compound, symmetry, system, experiment, method, remark, result
Hf3ZrO8, P-4m2, -2.25% biaxial strain in the (100) plane, -, HSE06+BSE, -, refractive index at 589 nm including excitonic effects 2.288
Ta3S2, "I4/mmm, #139", -, -, rev-vdW-DF2, -, DOS near EF (about ±0.4 eV) 0.539 states/eV per atom
MgHgTeSe, Pmm2, -, -, B3LYP+SOC, -, computed Eg 1.18 eV
MgAg2SnSSe3, Cm, -, -, HSE, -, computed Eg 1.16 eV
Na8SF6, "R-3, #148", -, -, r²SCAN, doubtful, hole effective mass mh* harmonically averaged over directions 8.925 m0
ZrSrO2S, "P4mm, #99", -, -, GGA-PBEsol, -, V/N 18.0 Å³/atom
RhBaO6I, "P312, #149", shear strain of +6.75% between the [11-20] and [0001] directions, -, HSE, -, computed minimum vertical band gap 3.579 eV
FeB, "Cmcm, #63", -, "FeB (Pnma): ordered moment 1.1 μB (for Fe, 4 K, magnetisation)", r2SCAN+rVV10, -, DOS near EF (about ±0.2 eV) 0.468 states/eV per atom; average electron speed at the Fermi level 3.902 10⁵ m/s; spin polarization near EF -48.64 %; largest single-site spin moment (m_max) 2.036 μ_B
In2AlP2N, Cm, -, -, PET-OMat-S (machine-learned potential), -, formation energy per atom -0.31 eV/atom
Hf2Sc2O7, "Fd-3m, #227", -, -, GGA-PBEsol, -, K0 178 GPa
Bi2O2Se, I4/mmm, +1% biaxial strain in the (100) plane, unstrained Bi2O2Se (I4/mmm): volume 18.49 Å³/atom (diffraction), DFT-LDA, -, V/N 18.4 Å³/atom
TaMo2C, P63/mmc, -, -, DFT-LDA, -, computed Eg 0.00 eV